Calculated properties

orthorhombic Zn₂GaSbSe₂ in Imm2, no. 44 by r²SCAN → crystal density 5.34 g/cm³, signed distance to the hull of all other phases (positive above) 69 meV/atom, crystal binding energy relative to isolated atoms 2.81 eV atom⁻¹
hexagonal vanadium pentoxide in P6/mmm, no. 191 by G₀W₀@r2SCAN → electron complexity factor (G0W0) 10.3, minimum eigenvalue of the G0W0 electron effective mass tensor 0.27 mₑ, m_e* (G0W0, heaviest direction) 25.95 mₑ, assured G₀W₀ conduction-band complexity factor 5.6, assured conduction-band density of states effective mass in the G0W0 approximation 2.17 mₑ
tetragonal HfTa₄As₅ in I4₁, no. 80 by r2SCAN, with independent particles → extinction coefficient k of the film at 193 nm 2.66, film refractive index at 193 nm 2.36, thickness giving an optical density (OD) of 3 at a wavelength of 193 nm 39 nm
monoclinic Al₂GeSe₄ in C2, no. 5 by DD-r2SCANH with spin-orbit coupling → lowest direct band-to-band transition energy minus band gap in DD-r2SCANH 0.38 eV
cubic Zn₄Be₃Si₃O₁₃ in P4̄3n, no. 218, temperature: 300 by r²SCAN → κ_ph ∥ c (300 K, BTE, r2SCAN) 18.77 W m-1 K-1, r2SCAN lattice thermal conductivity to linear CTE ratio κ_L/α at 300 K 4.91 MW/m
alpha-Ta₃Ge by r²SCAN → bulk modulus 211 GPa
TaCu3Po4 in P-43m, temperature: 900, bands: hse06, carriers: electrons, doping: 19 by phonons at Γ and the response to a field (r2SCAN) → static dielectric constant used in AMSET 10.5, effective polar optical phonon energy ħω_po 9 meV
orthorhombic CsNbO₂F₂ in Amm2, no. 38 by r²SCAN → crystal density 4.73 g/cm³, signed distance to the hull of all other phases (positive above) 1 meV/atom, crystal binding energy relative to isolated atoms 5.54 eV atom⁻¹
triclinic Fe₂OsAl₂Si₃ in P1̄, no. 2, temperature: 300 by r²SCAN → maximum directional lattice thermal conductivity at 300 K from the Boltzmann transport equation with r2SCAN 9.29 W m-1 K-1, κ_L (avg., isotopically pure, 300 K, r2SCAN-BTE) 8.71 W m-1 K-1, proportion of heat-carrying phonon scattering due to four-phonon interactions in an r2SCAN BTE calculation at 300 K 3.0 %, phonon mean free path at which the normalized cumulative κ_L reaches 0.5 (BTE with r2SCAN, T = 300 K) 69.5 nm, κ_ph,a (300 K, r2SCAN BTE) 8.98 W m-1 K-1, κ_L along b at 300 K (r2SCAN, phonon BTE) 8.90 W m-1 K-1
columbite iridium oxide by GGA-PBEsol → rigidity modulus 98 GPa, elastic modulus 261 GPa
tetragonal NaLiTe in P4/nmm, no. 129 by HSE → ΔH_f -1.13 eV atom⁻¹
cubic trifluorosulfonium tetrafluoroborate in I23, no. 197 by r2SCAN+rVV10 → volume per atom 24.9 Å3/atom [expt.: (SF3)(BF4) (Pnma): volume = 13.77 Å³/atom (diffraction)]
NaLiCa4Sb2O2 in P4/mmm by G0W0 with spin-orbit coupling → theoretical electronic band gap 1.75 eV
ZnAlON in R3m, temperature: 300, grain: 20 by HSE → BTE-predicted c-direction phonon thermal conductivity κ_ph at 300 K in HSE06 42.88 W m-1 K-1
hexagonal LiBeP in P6₃mc, no. 186 by HSE → theoretical electronic band gap 2.15 eV
cubic ZrTc₄Ge₃ in Im3̄m, no. 229 by r²SCAN → ΔH_f -0.18 eV atom⁻¹
monoclinic K₄SnSi₇As₁₂ in C2/c, no. 15 by HSE → theoretical electronic band gap 1.54 eV
orthorhombic Mg₂MnCu₃Sb₃ in Imm2, no. 44, double counting: fixed, bands: r2scan, kelvin: 600 by r2SCAN+DMFT at 600 K with a fixed double counting (remark: sensitive to the assumed scattering) → thermoelectric power factor S²σ of the paramagnetic phase at 600 K from DMFT 14.7 μW/(cm K²)
C14 NdOs₂ by r²SCAN → ΔH_f -0.13 eV atom⁻¹
Cs2Ag3 in P-3m1 by GGA-PBEsol → crystal density 4.53 g/cm³, signed distance to the hull of all other phases (positive above) 40 meV/atom, density of states at the Fermi level 0.53 per eV per atom
tetragonal K₇Mg₇H₈F₁₃ in P4̄m2, no. 115 by r²SCAN → volume per atom 12.6 Å3/atom
monoclinic FeRuSi₃ in P2₁/c, no. 14 by r²SCAN → volume per atom 12.7 Å3/atom
hexagonal CoWN₂ in P6₃/mmc, no. 194, double counting: following, bands: r2scan, kelvin: 600 by r2SCAN+DMFT at 600 K, paramagnetic, with an assumed rate for phonons → DMFT resistivity at 600 K 215 μΩ·cm
hexagonal YCuSn in P6₃mc, no. 186 by r²SCAN → rigidity modulus 58 GPa, elastic modulus 141 GPa